{"compound": "AgBC4P2N2", "space_group": "Cmm2", "method": "PBEsol+D3(BJ)", "remark": "doubtful: it includes the strain energy of another functional's geometry", "ΔE_mix vs. P-43m AgBC₄N₄ and P-43m AgBC₄P₄ [meV per atom]": -35.80}
{"compound": "CsCl-type PdAl", "method": "SG4", "volume per atom [Å³/atom]": 14.1}
{"compound": "In₂LuAlSe₂S₄", "space_group": "P1, No. 1", "method": "r²SCAN", "average electronic part of the relative permittivity": 7.628, "long-wavelength index of refraction (isotropic average)": 2.762}
{"compound": "ordered TlI₀.₂₅Cl₀.₇₅", "space_group": "Cm, No. 8", "method": "r²SCAN+rVV10", "E_f [eV atom⁻¹]": -1.10}
{"compound": "SrNbNO2", "space_group": "P4mm", "system": "on the lattice of BaNbNO2", "method": "HSE06", "theoretical band-gap energy [eV]": 2.96, "experiment": "unstrained SrNbNO2 (alloy, I4/mcm): band gap = 1.9 eV (optical absorption edge)"}
{"compound": "Mg₉InGa₂", "space_group": "P4/mmm, No. 123", "method": "PBEsol", "volume per atom [Å³/atom]": 20.7}
{"compound": "Mg4IrCuIn2", "space_group": "P-6m2", "method": "PBEsol", "remark": "without LO-TO splitting", "ω_max(Γ) [1/cm]": 291}
{"compound": "LiHfRhGe", "space_group": "F-43m, No. 216", "method": "HSE06", "E_f [eV atom⁻¹]": -0.90}
{"compound": "open-framework silicon (Si24)", "space_group": "Cmcm, No. 63", "system": "[010], [001] shear strain component = +1.12%", "method": "SevenNet-0 (machine-learned potential)", "remark": "without LO-TO splitting", "ω_max(Γ) [1/cm]": 430, "experiment": "unstrained Si (Fd-3m): highest zone-centre phonon = 520 cm⁻¹ (Raman scattering)"}
{"compound": "BaCo₂Si₂", "space_group": "I4/mmm, No. 139", "method": "PET-OMat-S (machine-learned potential)", "remark": "without LO-TO splitting", "ω_max(Γ) [1/cm]": 385}
{"compound": "Ga3BP4", "space_group": "R3m", "system": "+2% uniaxial strain along [0001], other dimensions held", "method": "evGW@r²SCAN", "theoretical lowest direct bandgap [eV]": 1.821}
{"compound": "ScInAl₂N₄", "space_group": "R3m, No. 160", "system": "(0001) in-plane biaxial strain of +1.5%, no out-of-plane cell relaxation", "method": "r²SCAN", "theoretical lowest direct bandgap [eV]": 2.917}